MnP (manganese phosphide) (#62) by PBEsol → average volume per atom 11.6 Å³ per atom [experiment: volume = 12.34 Å³/atom (diffraction)]
LiScTe₂ (lithium scandium telluride) (#160), (11-20) surface, film thickness 9.2 Å by r²SCAN → VBM depth below vacuum 4.97 eV
HgZnSSe(11-20) (#156), film thickness 6.0 Å by PW91 (remark: doubtful: it includes the strain energy of another functional's geometry) → surface energy 0.11 J/m2
InGaPAs(11-20) (#156), film thickness 6.1 Å by PET-MAD-S 1.6+D3(BJ) (machine-learned potential) → surface energy 0.71 J/m2